formula; symmetry; system; method; remark; result; expt.
TiN; P-62m; on the lattice of TiO; DFT-r2SCAN; -; density of states within about 0.2 eV of the Fermi level 0.699 states/eV per atom; -
Pd3Au; I4/mmm; -; MS1; -; "density of states within about 0.2 eV of the Fermi level 1.426 states/eV per atom; mean Fermi velocity 2.634 10⁵ m/s"; -
Cr2AlB; P63/mmc; -1.6% uniaxial strain along [11-20]; DFT-r2SCAN; -; "density of states within about 0.2 eV of the Fermi level 0.814 states/eV per atom; energy relative to the unstrained cell 2.408 meV/atom; uniaxial stress, positive in tension -4.166 GPa"; -
Fe2Mn3Ni; C2/m; on the lattice of Fe2Pd3Ni; WC; -; "density of states within about 0.2 eV of the Fermi level 1.571 states/eV per atom; spin polarisation near the Fermi level -18.43 %; largest spin moment on one atom 3.258 μB"; -
CrCo5; Cmmm; -; DFT-PBEsol; doubtful; "density of states within about 0.2 eV of the Fermi level 1.334 states/eV per atom; spin polarisation near the Fermi level -35.19 %; shear modulus (Hill average) 134.6 GPa; Young's modulus (Hill average) 334.8 GPa; largest spin moment on one atom 1.451 μB; Poisson's ratio (Hill average) 0.244"; -
TiPd7; I4/mmm; -1.2% biaxial strain in the (100) plane; DFT-r2SCAN; -; "density of states within about 0.2 eV of the Fermi level 0.803 states/eV per atom; energy relative to the unstrained cell 2.319 meV/atom; mean in-plane stress, positive in tension -2.086 GPa"; -
ZrTiSi2; Amm2; -; DFT-HSE06; -; "density of states within about 0.2 eV of the Fermi level 0.253 states/eV per atom; mean Fermi velocity 4.510 10⁵ m/s"; -
HfTi2Zn3; P-3m1; -; DFT-r2SCAN; -; density of states within about 0.2 eV of the Fermi level 0.364 states/eV per atom; -
Mn4GaAl; Cmmm; -1.2% biaxial strain in the (001) plane; r2SCAN+rVV10; -; "density of states within about 0.2 eV of the Fermi level 0.964 states/eV per atom; energy relative to the unstrained cell 4.809 meV/atom; mean in-plane stress, positive in tension -6.022 GPa"; -
Heusler TiCo2Al; Fm-3m; +1.2% biaxial strain in the (001) plane; TASK; doubtful; "density of states within about 0.2 eV of the Fermi level 0.282 states/eV per atom; mean Fermi velocity 4.866 10⁵ m/s; spin polarisation near the Fermi level 80.15 %; largest spin moment on one atom 0.958 μB"; unstrained TiCo2Al (Fm-3m): ordered moment = 0.35 μB (for Co)
CdRuPdIn; F-43m; -; DFT-HSE06; -; "density of states within about 0.2 eV of the Fermi level 0.353 states/eV per atom; mean Fermi velocity 6.390 10⁵ m/s; shear modulus (Hill average) 67.00 GPa; Young's modulus (Hill average) 175.2 GPa; elastic constant C11 207.7 GPa; elastic constant C12 124.2 GPa"; -
LaCoZn; P-6m2; -; DFT-HSE06; doubtful: a missing or small moment may come from starting with too little spin, or none; "density of states within about 0.2 eV of the Fermi level 0.611 states/eV per atom; mean Fermi velocity 3.717 10⁵ m/s"; -
Ti4AuSiC2; P-6m2; -; DFT-HSE06; -; density of states within about 0.2 eV of the Fermi level 0.386 states/eV per atom; -
PtAg3; Pm-3m; -; AM05; -; "density of states within about 0.2 eV of the Fermi level 0.341 states/eV per atom; mean Fermi velocity 8.435 10⁵ m/s"; -
TaVNi6; Cmmm; +1% uniaxial strain along [100]; r2SCAN+SOC; -; density of states within about 0.2 eV of the Fermi level 0.525 states/eV per atom; -
MgIr2; Fd-3m; -; optB86b-vdW; -; density of states within about 0.2 eV of the Fermi level 0.940 states/eV per atom; -
Pd5Ni; P4/mmm; -; DFT-r2SCAN; -; "density of states within about 0.2 eV of the Fermi level 1.106 states/eV per atom; spin polarisation near the Fermi level -63.42 %; shear modulus (Hill average) 50.99 GPa; Young's modulus (Hill average) 140.1 GPa; elastic constant C11 275.1 GPa; elastic constant C12 113.1 GPa"; -
YScAu2Ge2; P3m1; -0.8% biaxial strain in the (0001) plane; MS-B86bl; doubtful: the average over energy may be far from the value at the Fermi level itself, and can even change the other way; density of states within about 0.2 eV of the Fermi level 0.344 states/eV per atom; -
WNiCu2; P4mm; -; r2SCAN-L; -; "density of states within about 0.2 eV of the Fermi level 0.638 states/eV per atom; mean Fermi velocity 4.033 10⁵ m/s"; -
GaAl3N3Sb; P3m1; -; rVV10; -; density of states within about 0.2 eV of the Fermi level 0.150 states/eV per atom; -
YZr2B6; P6/mmm; -; DFT-r2SCAN; -; density of states within about 0.2 eV of the Fermi level 0.167 states/eV per atom; -
TiGaB; P-6m2; -1% biaxial strain in the (0001) plane; DFT-PBEsol; -; "density of states within about 0.2 eV of the Fermi level 0.150 states/eV per atom; mean Fermi velocity 3.018 10⁵ m/s; energy relative to the unstrained cell 3.340 meV/atom; mean in-plane stress, positive in tension -4.692 GPa"; -
SrAu2Al; R-3m; on the lattice of SrPt2Al; optB88-vdW; -; "density of states within about 0.2 eV of the Fermi level 0.526 states/eV per atom; mean Fermi velocity 6.948 10⁵ m/s"; -
Al3B2NAs4; R3m; -; r2SCAN+SOC; -; density of states within about 0.2 eV of the Fermi level 0.033 states/eV per atom; -
VWCN; P3m1; -0.8% uniaxial strain along [11-20]; OFR2; -; "density of states within about 0.2 eV of the Fermi level 0.191 states/eV per atom; mean Fermi velocity 2.761 10⁵ m/s"; -
PtCu4; I4/m; -; DFT-r2SCAN; -; density of states within about 0.2 eV of the Fermi level 0.307 states/eV per atom; -
SnGe; C2/m; -; mBEEF; -; density of states within about 0.2 eV of the Fermi level 0.014 states/eV per atom; -
TiNi3Cu2; P4/mmm; -; r2SCAN+SOC; -; density of states within about 0.2 eV of the Fermi level 0.483 states/eV per atom; -
CrAu3; Pm-3m; -; DFT-r2SCAN; -; "density of states within about 0.2 eV of the Fermi level 0.331 states/eV per atom; mean Fermi velocity 6.635 10⁵ m/s; spin polarisation near the Fermi level -15.63 %"; -
TiCuAl4; Amm2; -; DFT-r2SCAN; -; "density of states within about 0.2 eV of the Fermi level 0.313 states/eV per atom; Drude plasma energy (mean over directions) 4.050 eV; resistivity times mean free path, ρλ (mean over directions) 18.76 10⁻¹⁶ Ω m²"; -
VZn3; P63/mmc; -; PBEsol+SOC; -; "density of states within about 0.2 eV of the Fermi level 0.553 states/eV per atom; largest spin moment on one atom 0.821 μB; largest orbital moment on one atom, in size 0.012 μB"; -
GaAlAsN; P3m1; -; DFT-PBEsol; -; density of states within about 0.2 eV of the Fermi level 0.089 states/eV per atom; -